{"formula": "ordered In₀.₅Al₀.₅P₀.₅Sb₀.₅", "sg": "P2₁/m", "case": "+2% equibiaxial strain in (001)", "xc": "r2SCAN", "longest distance from Al to its first shell of neighbours [Å]": 2.575, "strain normal to the (001) plane [%]": -1.851}
{"formula": "LaNbP₂", "sg": "R3̄m", "xc": "PBEsol", "elastic Debye temperature [K]": 404.5}
{"formula": "CsLaO₆Pb₂", "sg": "P4/mmm", "xc": "rSCAN", "density of states within about 0.2 eV of the Fermi level [states/eV per atom]": 0.214}
{"formula": "AuGa₃Zr₂", "sg": "R3̄m", "xc": "SOGGA11", "density of states within about 0.2 eV of the Fermi level [states/eV per atom]": 0.556}
{"formula": "ordered In₀.₅Al₀.₅As₀.₂₅Sb₀.₇₅", "sg": "Fmm2", "xc": "PBEsol", "calculated band gap [eV]": 0.39}
{"formula": "GePdPt", "sg": "P6₃mc", "xc": "r2SCAN", "formation energy [eV per atom]": -0.48}
{"formula": "V5InC2", "sg": "Immm", "case": "on the lattice of V5AlC2", "xc": "HSEsol", "calculated band gap [eV]": 0.00}
{"formula": "SeTi", "sg": "P6₃/mmc", "case": "lattice parameters set to TiPo values", "xc": "BEEF-vdW", "density of states within about 0.2 eV of the Fermi level [states/eV per atom]": 1.313, "mean Fermi velocity [10⁵ m/s]": 1.655}
{"formula": "CP₄Si₂", "sg": "Aea2", "xc": "HSE06", "lattice constant a [Å]": 6.292, "lattice constant b [Å]": 15.76, "lattice constant c [Å]": 5.873, "density [g/cm³]": 2.192, "mean distance to the nearest neighbour [Å]": 1.988, "shortest distance from C to its first shell of neighbours [Å]": 1.626}
{"formula": "Ca₂NSbZn", "sg": "P2₁/m", "case": "+0.5% equibiaxial strain in (100)", "xc": "HSE06", "calculated band gap [eV]": 0.91}
{"formula": "ScTe", "sg": "P6₃/mmc", "xc": "r2SCAN", "volume [Å³ per atom]": 25.5, "lab value": "volume = 24.71 Å³/atom (293 K, diffraction)"}
{"formula": "FePdS2", "sg": "P-6m2", "case": "-3% uniaxial strain along [0001]", "xc": "r2SCAN", "density of states within about 0.2 eV of the Fermi level [states/eV per atom]": 0.511, "mean Fermi velocity [10⁵ m/s]": 3.977, "spin polarisation near the Fermi level [%]": 24.74, "largest spin moment on one atom [μB]": 2.522}